Computed values

| compound | symmetry | system | theory | remark | theoretical Eg [eV] | lab value |
|---|---|---|---|---|---|---|
| Ca4PSbO | I4mm | - | HSEsol | - | 1.86 | - |
| NbCo₂Al(110) | No. 123 | 5.9 Å thin film | DFT (PBEsol) | - | 0.00 | - |
| In₄Se₃(110) | No. 58 | 9.3 Å thin film | hybrid DFT (HSE06) | doubtful: the step to a band edge, which was taken from another method's bands, may not hold here | 0.51 | bulk In4Se3 (Pnnm): band gap 0.65 eV |
| Cs2TiBrICl4 | I4mm | (100) surface, 14.8 Å film | DFT (LDA) | - | 1.23 | - |